Crystal; Space group; Case; Method; Remark; Result; lab value
scheelite-type lead tungstate(001) slab; -; d_slab = 8.7 Å; PBE; -; valence band maximum below the vacuum level 7.25 eV; -
Ga3Al2As4Sb; Imm2; -; PBE0; -; theoretical bandgap energy 1.79 eV; -
alpha-molybdenum trichloride; -; -; PBEsol; -; largest on-site spin moment 0.756 Bohr magnetons; -
ZrTiPTe2; -; two-dimensional (2D) nanosheet; PBEsol; -; WF 5.04 eV; -
Cu2InGaO4; P-3m1; (10-10) surface, 13.6 Å film; PBEsol; -; theoretical lowest direct band-gap energy E_dir 0.714 eV; -
ScTaO4; Pc; N substituting for O (site 1 of 4), 12.5% N; r2SCAN; -; net spin magnetization integrated over the cell 1 Bohr magnetons; -
KMgAs; P63mc; Ga substituting for Mg, 1 in 8; PBEsol; -; substitutional energy 0.80 eV; -
Cu2As; P4/nmm; (100) surface, 9.4 Å film; r2SCAN+rVV10; doubtful: it includes the strain energy of another functional's geometry; surface energy γ 1.10 J m⁻²; -
CdSb-type zinc monoantimonide(010) slab; -; d_slab = 3.9 Å; HSE06@PBE; -; valence band maximum below the vacuum level 4.89 eV; -
t-tellurium(0001) slab; -; d_slab = 4.0 Å; PBEsol; -; surface energy γ 0.61 J m⁻²; -
In2GaAlO6; R3; -; PBEsol; doubtful; hole effective mass (harmonic mean over directions) 1.610 m_0; -
gallium aluminum nitride (GaAlN2); P3m1; (11-20) surface plane, d_slab = 4.8 Å; PBE0@PBE; -; theoretical lowest direct band-gap energy E_dir 3.472 eV; -
hafnium zirconium titanium oxide (Hf2ZrTiO8); I-42m; neutral oxygen vacancy (3-fold site), 24-atom host supercell; HSEsol; -; "theoretical largest spacing between adjacent energy levels near the Fermi level 2.971 eV; theoretical electronic gap between occupied and empty levels 1.381 eV"; -
potassium magnesium nickel fluoride (K2MgNiF6); P4/mmm; -; r2SCAN; -; atomic volume 12.7 Å³ per atom; -
boron phosphide (BP); -; (110)-cut slab, roughly 10 angstroms thick; PBE; -; theoretical bandgap energy 0.51 eV; -
lithium silver bromide (LiAg3Br4); C2/m; (010) surface plane, d_slab = 6.1 Å; PET-MAD-S 1.6 (machine-learned potential); -; surface energy γ 0.36 J m⁻²; -
wurtzite magnesium oxide; -; -; HSE06; -; theoretical bandgap energy 5.15 eV; MgO (rock salt, Fm-3m): band gap = 7.83 eV
NaLiPt4 intermetallic; F-43m; -; PBE; doubtful; average DOS within approximately ±0.4 eV of the Fermi level 0.403 states/eV per atom; -
Sn2SeTe(11-20) slab; R-3m; d_slab = 8.7 Å; r2SCAN; -; E_vac − E_CBM 3.82 eV; -
Bi3SbTe6; Pm; two-dimensional (2D) nanosheet, 1 monolayer; r2SCAN+D3(BJ); -; electron effective mass 0.11 m_0; -
L10 NiFe(110) slab; -; d_slab = 8.7 Å; AM05; -; "average DOS within approximately ±0.2 eV of the Fermi level 0.867 states/eV per atom; spin polarisation near the Fermi level -58.31 %; largest on-site spin moment 2.939 Bohr magnetons"; -
orthorhombic germanium monosulfide; Pnma; two-dimensional (2D) nanosheet, 2-layer stack; PBE0@PBE; -; theoretical bandgap energy 2.63 eV; GeS (Pnma): band gap = 1.6 eV (nanostructure, 60 layers, absorption edge)
indium vanadium oxide (InVO3); R-3; -; PBEsol; -; orientationally averaged electronic relative permittivity ε_r,∞ 3.505; -
gallium aluminum phosphide (Ga4AlP5); R3m; -; HSE06; -; theoretical lowest direct band-gap energy E_dir 2.714 eV; -
WMo3S4Se4; -; two-dimensional (2D) nanosheet; PBEsol; doubtful; E_vac − E_CBM 4.30 eV; -
CoCu4; C2/m; -; PBEsol; -; "a-axis lattice constant 8.331 Å; b-axis length 2.472 Å; unit cell dimension c 6.163 Å; calculated density 9.352 g/cm^3; average distance from each atom to its closest neighbor 2.472 Å; β (conventional cell) 118.8 deg"; -
SnSiO4; Cmmm; (010) surface, 9.7 Å film; PBEsol; -; valence band maximum below the vacuum level 7.02 eV; -
tungsten ruthenium iridium oxide (WRuIr2O8); P2/m; -; PET-OMat-S (machine-learned potential); -; atomic volume 11.2 Å³ per atom; -
GaAuPAs; R3m; -; r2SCAN; -; "average DOS within approximately ±0.2 eV of the Fermi level 0.385 states/eV per atom; mean Fermi velocity ⟨v_F⟩ 6.357 10⁵ m/s"; -
HgTe; F-43m; -; PBE; -; highest zone-center phonon frequency of the computed cell 121.1 1/cm; -
CoPdNi6Ge4Si4; Cm; -; PBE; -; "calculated density 7.195 g/cm^3; average distance from each atom to its closest neighbor 2.337 Å; a-axis lattice constant 10.84 Å; b-axis length 6.675 Å; unit cell dimension c 7.979 Å; β (conventional cell) 132.6 deg"; -
MgCNi3; Pm-3m; B substituting for C, 1 in 8; PBE; doubtful; average DOS within approximately ±0.4 eV of the Fermi level 0.669 states/eV per atom; -